First-principles data

At the HSE06 hybrid DFT level, the barium strontium titanium oxide Ba7SrTi8O24 (I4mm) shows a calculated band gap including spin-orbit coupling of 3.32 eV. At the r2SCAN meta-GGA level, a neutral nitrogen-site vacancy (V_N) in thallium yttrium nitride TlY3N2 (P63/mmc) (nitrogen chemical potential at its upper limit) shows an energy of formation of 4.63 eV. According to r2SCAN+U+rVV10, schafarzikite-type NiSb2O4 has a ρ of 5.86 g/cm^3 and an energy relative to the most stable decomposition products of -24 meV atom⁻¹. According to HSE06 hybrid DFT, NaLaMgTeO6 (P21/m) has a calculated band-gap energy of 4.85 eV. According to G₀W₀@r2SCAN, defect chalcopyrite Ga2MnSe4 (gap: G0W0, wavelength: 589, thickness: 500) (remark: by VASP) has a calculated G0W0 band gap to which the spectrum is shifted of 3.05 eV. In experiments on Ga2MnSe4 (I-4), the band gap is 2.67 eV (defective chalcopyrite, single crystal, 0 K, temperature-dependent optical absorption). At the RPBE level, the (0 1 0) surface of bismuth indium telluride BiIn2Te3 (Immm) shows a surface energy per unit area of 0.09 J m⁻². According to r2SCAN meta-GGA, Pt2AgIn intermetallic (P4/mmm) has a formation energy per atom of -0.37 eV atom⁻¹. According to the study of adsorption in HSE06+D4 (starting from r2SCAN's structures), the (0 4 1) surface of Sc2Pt5Ga intermetallic (Pbam) has an adsorption energy E_ads of CO calculated using HSE06 with the D4 dispersion correction of -1.67 eV. At the r2SCAN+rVV10 level, the potassium neodymium niobium oxide KNd2NbO6 (P21/c) shows an elastic shear modulus of 48 GPa and an elastic modulus (E) of 117 GPa. At the r2SCAN+rVV10 level, 1T-CrTe2 (P-3m1) shows a ρ of 6.54 g/cm^3, an energy relative to the most stable decomposition products of 18 meV atom⁻¹, an energy of cohesion of 3.28 eV atom⁻¹ and a DOS(EF) of 0.43 per eV per atom. According to r2SCAN meta-GGA, a neutral In vacancy in In2HfS3 (P21/m) (In-rich) has an energy of formation of 0.36 eV. At the r2SCAN meta-GGA level, the iron nickel silicide Fe5Ni6Si (Pmmm) shows a magnetization M of 1.44 μB/atom. At the r2SCAN meta-GGA level, half-Heusler CoZrSb shows a magnetization M of 0.00 μB/atom. At the r2SCAN meta-GGA level, Ca2MgPd2 (Immm) shows a bulk modulus B0 of 59 GPa. At the an estimate of Ce³⁺'s light (PBEsol ΔSCF and a learned potential's force constants) level, Ba5Si8O21 (C2/c) shows a predicted Stokes shift ΔS of the Ce³⁺ activator of 0.17 eV and a predicted full width at half maximum of each of the two Ce³⁺ emission sub-bands at 300 K of 166 meV. At the r2SCAN+D4 level, Zr2PSe2 (P63mc) shows a magnetization M of 0.00 μB/atom. According to r2SCAN+rVV10, Al2GeSe (I-42d) has an elastic shear modulus of 35 GPa and an elastic modulus (E) of 90 GPa. At the the study of a defect (r2SCAN, against HSE06's band edges) level, manganese in an interstitial position (Mn_i) in 3C-SiC shows a defect formation energy at mid-gap under the most favorable growth conditions of 4.65 eV and an interstitial formation energy at mid-gap (elemental reference) of 4.41 eV. According to r2SCAN meta-GGA, Ti4CO (P-3m1) has a ρ of 4.81 g/cm^3, an energy relative to the most stable decomposition products of 81 meV atom⁻¹, an energy of cohesion of 6.17 eV atom⁻¹ and a DOS(EF) of 0.64 per eV per atom. At the r2SCAN meta-GGA level, Sc in dilute solid solution in palladium boride Pd2B (Pnnm) shows an enthalpy of solution of Sc substituting for Pd of -0.82 eV, a Pd-site substitutional solution enthalpy of Sc at solute saturation of 1.72 eV, a volume change per Sc atom substituting for Pd of 6.0 Å3 and an Eb(Sc_Pd–vacancy) of 0.81 eV. According to r2SCAN meta-GGA, TbPt2In intermetallic (P63/mmc) has a bulk modulus B0 of 135 GPa. At the r2SCAN meta-GGA level, the (1 1 0) surface of indium gallium aluminum nitride In7Ga24AlN32 (P-43m) shows a surface energy per unit area of 1.82 J m⁻². At the r2SCAN meta-GGA level, the calcium ruthenium silicide CaRuSi2 (P21/m) shows an elastic shear modulus of 58 GPa and an elastic modulus (E) of 148 GPa. According to HSE06 hybrid DFT, Ta9VO25 (I-4) has a calculated band-gap energy of 4.07 eV. According to r2SCAN meta-GGA, SbAs3Se6 (P21) has an optical dielectric constant calculated with r2SCAN of 9.36. According to HSE06 hybrid DFT, MgS (F-43m) has a calculated band-gap energy of 4.52 eV. At the HSE06 hybrid DFT level, Al8CdMg7O8N8 (P1) shows a calculated band-gap energy of 3.85 eV. At the r2SCAN meta-GGA level, the calcium cobalt silicide Ca2Co12Si7 (P-6) shows a maximum local magnetic moment of 1.22 μ_B, a magnetisation μ0M of 0.00 T, an abs(P(EF)) of 0.00 % and an energy advantage of parallel spin alignment over the best alternative arrangement of -22 meV per magnetic atom. According to G₀W₀@r2SCAN, before the exciton, the indium sulfide InS (Pnnm) has a calculated fundamental gap from G0W0 without electron–hole interaction of 2.36 eV. At the HSE06 hybrid DFT level, the rubidium thulium tungsten oxide RbTmW2O8 (P-3m1) shows a ρ of 5.14 g/cm^3 and an energy relative to the most stable decomposition products of -14 meV atom⁻¹. According to HSE06 hybrid DFT, the lanthanum tin oxide La3SnO6 (R-3) has a calculated direct gap Eg^dir of 3.39 eV and a calculated band gap including spin-orbit coupling of 3.25 eV. According to the study of a defect (r2SCAN, against HSE06's band edges), a copper-for-zinc substitution (Cu_Zn) in GaZn2PN4 (I-4) has a defect formation energy at mid-gap under the most favorable growth conditions of 2.12 eV and a ΔHf of the defect at EF = E_VBM + Eg/2 on its energetically preferred site, in its most favorable growth limit of 2.12 eV.